Calculated properties

HfZr2NbO8 (#25), (001) biaxial strain, ε = +1.2% by DFT-PBE (remark: doubtful: the average over energy may be far from the value at the Fermi level itself, and can even change the other way) → D(E) averaged from about 0.4 eV below to about 0.4 eV above EF 0.255 states/eV per atom
Hg2NaAlAs2 (Ibam), on the lattice of K2NaAlAs2 by DFT-PBE → D(E) averaged from about 0.4 eV below to about 0.4 eV above EF 0.374 states/eV per atom
Fe5B2P (#140), (001) biaxial strain, ε = +4.5% by DFT (LDA) → D(E) averaged from about 0.4 eV below to about 0.4 eV above EF 1.097 states/eV per atom, spin polarisation near the Fermi level -34.65 %, maximum local spin moment 1.659 μB [measured: unstrained Fe5B2P (tetragonal, I4/mcm): ordered moment 1.73 μB (for Fe, magnetization)]
TiMo2SiC4 (#156), P3m1-ordered, unlike-pair fraction 40% by DFT-PBEsol → D(E) averaged from about 0.4 eV below to about 0.4 eV above EF 0.592 states/eV per atom, ΔE relative to the P3m1 ordered structure (20% unlike pairs) 35.49 meV atom⁻¹
ZrWN2 (P-6), -2% biaxial strain in the (0001) plane by SCAN → D(E) averaged from about 0.4 eV below to about 0.4 eV above EF 0.152 states/eV per atom
BiVSe4 (#63), at the lattice parameters of BiPSe4 by DFT-PBEsol → D(E) averaged from about 0.4 eV below to about 0.4 eV above EF 0.229 states/eV per atom
CaMg4Sc (P-6m2) by DFT-PBE → D(E) averaged from about 0.4 eV below to about 0.4 eV above EF 0.941 states/eV per atom
Hf3Ni2Si3 (Cmcm), +0.8% biaxial strain in the (010) plane by DFT-PBEsol → D(E) averaged from about 0.4 eV below to about 0.4 eV above EF 0.524 states/eV per atom, strain energy Es 1.680 meV atom⁻¹, mean in-plane stress (negative in compression) 2.243 GPa
Mo3ReS8 (#44), ε_[100] = -0.75%, uniaxial by GFN1-xTB (tight binding) (remark: doubtful: it relaxed to a cell whose proportions differ from the given one's by over 8%) → D(E) averaged from about 0.4 eV below to about 0.4 eV above EF 0.232 states/eV per atom, strain energy Es 0.315 meV atom⁻¹, uniaxial stress (tension positive) -0.823 GPa
TiAl (#47), chemically ordered, Pmmm by DFT (LDA) → D(E) averaged from about 0.4 eV below to about 0.4 eV above EF 1.023 states/eV per atom
TaNb3S8 (P-6m2) by r²SCAN+D3(BJ) (remark: doubtful) → D(E) averaged from about 0.4 eV below to about 0.4 eV above EF 0.641 states/eV per atom
Nb3MoO8 (#65), (100) biaxial strain, ε = -3% by WC → D(E) averaged from about 0.4 eV below to about 0.4 eV above EF 0.407 states/eV per atom, spin polarisation near the Fermi level -0.49 %, maximum local spin moment 1.296 μB
W2Ti2SeSTe6 (Pm), +1.5% biaxial strain in the (001) plane, other dimensions held by DFT-PBEsol → D(E) averaged from about 0.4 eV below to about 0.4 eV above EF 0.439 states/eV per atom
Nb2WMoS8 (Cm), -3% uniaxial strain along [001] by DFT (LDA) (remark: doubtful) → D(E) averaged from about 0.4 eV below to about 0.4 eV above EF 0.448 states/eV per atom
WHfS4 (P21/m), at 6 GPa by PBE+D3(BJ) → D(E) averaged from about 0.4 eV below to about 0.4 eV above EF 0.246 states/eV per atom
HfZrGe2 (Pmmn) by revPBE → D(E) averaged from about 0.4 eV below to about 0.4 eV above EF 0.434 states/eV per atom
AuCu3O8 (#38) by DFT-PBE → D(E) averaged from about 0.4 eV below to about 0.4 eV above EF 0.508 states/eV per atom
Lu2CoIn3 (P63/mmc), spins ferromagnetic by DFT-PBEsol → D(E) averaged from about 0.4 eV below to about 0.4 eV above EF 0.686 states/eV per atom, spin polarisation near the Fermi level 0.81 %, maximum local spin moment 0.158 μB
PdSe2 (#205), (001) biaxial strain, ε = +4.5% by r²SCAN+rVV10 → D(E) averaged from about 0.4 eV below to about 0.4 eV above EF 0.528 states/eV per atom
Ru5Rh (#164), (0001) biaxial strain, ε = +2.4% by r²SCAN+rVV10 → D(E) averaged from about 0.4 eV below to about 0.4 eV above EF 0.889 states/eV per atom, strain energy Es 29.84 meV atom⁻¹, mean in-plane stress (negative in compression) 14.08 GPa
Nb3Si3C5 (#8) by DFT-PBE → D(E) averaged from about 0.4 eV below to about 0.4 eV above EF 0.192 states/eV per atom
LiCu3Sn2 (#164) by DFT-PBE → D(E) averaged from about 0.4 eV below to about 0.4 eV above EF 0.374 states/eV per atom
TaWMo2Si8 (Pmmm), +1.5% biaxial strain in the (100) plane by SCAN → D(E) averaged from about 0.4 eV below to about 0.4 eV above EF 0.198 states/eV per atom
CoFe2O4 (#227) by DFT-PBEsol (remark: doubtful) → D(E) averaged from about 0.4 eV below to about 0.4 eV above EF 1.044 states/eV per atom, spin polarisation near the Fermi level -34.60 %
HfNbN2 (#12), chemically ordered, R-3m by DFT-PBEsol → D(E) averaged from about 0.4 eV below to about 0.4 eV above EF 0.342 states/eV per atom, relative energy E_rel (reference: Cm ordering) -2.337 meV atom⁻¹
TiPtSi (Pnma), on the lattice of TiNiSi by DFT-PBEsol → D(E) averaged from about 0.4 eV below to about 0.4 eV above EF 0.345 states/eV per atom
NbW2MoSe8 (#25) by DFT (LDA) (remark: doubtful: the average over energy may be far from the value at the Fermi level itself, and can even change the other way) → D(E) averaged from about 0.4 eV below to about 0.4 eV above EF 0.269 states/eV per atom
ordered Ta0.5Nb0.5N (#174), ε_[0001] = +1%, uniaxial by DFT-PBE → D(E) averaged from about 0.4 eV below to about 0.4 eV above EF 0.139 states/eV per atom, strain energy Es 2.068 meV atom⁻¹, uniaxial stress (tension positive) 5.408 GPa
CuAl2-type CrSb2 (I4/mcm), no spin by DFT (LDA) → D(E) averaged from about 0.4 eV below to about 0.4 eV above EF 1.185 states/eV per atom
brunogeierite (GeFe2O4), at 3 GPa by revPBE → D(E) averaged from about 0.4 eV below to about 0.4 eV above EF 0.476 states/eV per atom, spin polarisation near the Fermi level -99.13 %, maximum local spin moment 3.583 μB [measured: GeFe2O4 (Fd-3m): ordered moment 3 μB (for Fe, give or take 0.1, in a non-coplanar order with six propagation vectors, by neutron diffraction, on a single crystal)]
Sr3ZrRuO7 (I4mm), at 4 GPa by r²SCAN+D3(BJ) → D(E) averaged from about 0.4 eV below to about 0.4 eV above EF 0.168 states/eV per atom, spin polarisation near the Fermi level -85.58 %, maximum local spin moment 1.134 μB
Ni8Ge3Si5 (Cm) by DFT (LDA) → D(E) averaged from about 0.4 eV below to about 0.4 eV above EF 0.289 states/eV per atom